According to rVV10, C$_{16}$H$_{8}$Br$_{2}$As$_{2}$O$_{2}$ (#14) has a ν$_{H}$ of 0.315.
According to vdW-DF2, Bi$_{2}$Te$_{3}$ (#12) has a G$_{H}$ of 9.75 GPa, a VRH-averaged elastic modulus E of 25.39 GPa and a ν$_{H}$ of 0.302. Measurements on Bi2Te3 (R-3m) find a shear modulus of 18 GPa (polycrystal, 300 K, resonant ultrasound) and a Young's modulus of 47 GPa (polycrystal, 300 K, resonant ultrasound).